r2SCAN+D4 gives MgHg3S2O2 (#156) a theoretical band gap of 0.00 eV. DFT (PBE) gives the (10-10) surface of 6H-ZnS (P63mc) (4.4 Å film) a surface energy of 0.73 J/m2. TPSS predicts that the (001) surface of moganite (SiO2) (C2/c) (13.7 Å film) has an ionization potential of 6.77 eV. When SiO2 (amorphous) is measured, the ionisation energy is 9.4 eV. LAK gives Nb substituting for Ti (site 1 of 3) in HfTi3O8 (Cm) (11.1% Nb) a theoretical widest gap near the Fermi level of 2.969 eV and a theoretical gap between filled and empty levels of 0.000 eV. revTPSS gives the (0001) surface plane of magnesium metasilicate ilmenite (18.3 Å thick film) an electron affinity of 0.76 eV. SCAN predicts that the (010) surface plane of Na2Zn2S3 (#14) (3.5 Å thick film) (remark: doubtful: it includes the strain energy of another functional's geometry) has a surface energy of 0.40 J/m2. DFT (PBE) predicts that Tl9Sb2AsS9 (P3m1) (remark: doubtful) has a hole mass (harmonic mean over directions) of 1.257 m_e. DFT (PBEsol) predicts that CaMgMn3O8 (#8) has a largest spin moment on one atom of 2.751 μB and an energy of mixing from Ca2Mn3O8 and Mg2Mn3O8 in the C2/m structure of 15.53 meV/atom. PBE+D3 gives AlB2N2P (Imm2) (remark: doubtful: it includes the strain energy of another functional's geometry) a formation energy of -0.71 eV/atom. DFT (PBEsol) gives Cu5As2O10 (#2) a formation energy of -0.82 eV/atom. revPBE gives Al3InN4 (P-43m) a theoretical widest gap near the Fermi level of 2.548 eV and a theoretical gap between filled and empty levels of 2.548 eV. PBE+D3(BJ) predicts that a neutral Se vacancy in 2H-NbSe2 (P63/mmc) (24-atom cell, Nb-rich) has a formation energy of 1.33 eV. DFT (LDA) predicts that alpha-quartz germania (#154) has a theoretical band gap of 3.14 eV. Experimentally, GeO2 (P3221) has a band gap of 6.6 eV (hexagonal, quartz type). PBEsol+D3(BJ) gives CsTlO (#2) a theoretical band gap of 1.34 eV. rev-vdW-DF2 predicts that the (11-20) surface plane of TaW2N3 (#187) (5.8 Å thick film) has a work function of 4.77 eV. PET-OMAD-S (machine-learned potential) predicts that Heusler NbRu2Al has a volume of 14.3 Å³/atom. Experiment gives NbRu2Al (Fm-3m) a volume of 14.43 Å³/atom (diffraction). MACE-MPA-0 (machine-learned potential) gives WHf3O8 (#21) a volume of 14.2 Å³/atom. DFT (PBEsol) predicts that the (010) surface plane of MgCd2Zn2Te5 (#44) (6.7 Å thick film) has a mean distance to the nearest neighbour of 2.677 Å, a distance between the film's outermost nuclei of 4.904 Å and a shortest distance between two atoms of 2.595 Å. DFT (PBEsol) predicts that LiAgCl2 (P4/mmm) has a bulk modulus of 48 GPa. DFT (PBE) gives Ag2CdNI (P4/mmm) a volume of 20.4 Å³/atom. DFT (PBEsol) gives the (110) surface plane of TiHfCN (#123) (8.9 Å thick film) a work function of 3.27 eV. DFT (PBEsol) gives the (010) surface plane of GeSi2N4 (#11) (7.4 Å thick film) an ionization potential of 5.87 eV. DFT (PBEsol) gives the (0001) surface plane of Fe2O3 (iron(III) oxide) (#167) (6.6 Å thick film) a mean distance to the nearest neighbour of 1.833 Å, a distance between the film's outermost nuclei of 5.146 Å and a shortest distance between two atoms of 1.797 Å. DFT (PBEsol) predicts that a sheet of MoSeTe (P-3m1) (1 layer) (remark: doubtful) has an ionization potential of 4.85 eV.